Simulation summary

crystal	space group	system	method	remark	ω_max(Γ) [1/cm]	lab value
ordered Si0.5Ge0.5	Amm2	sheared by +1.5% between the [100] and [001] axes	PBEsol	without LO-TO splitting	471	Si0.5Ge0.5 (diamond-type random alloy, Fd-3m): highest zone-centre phonon 490 cm⁻¹ (film, 300 K, Raman scattering)
Bi2O2S	C2/c	-	r2SCAN	without LO-TO splitting	501	-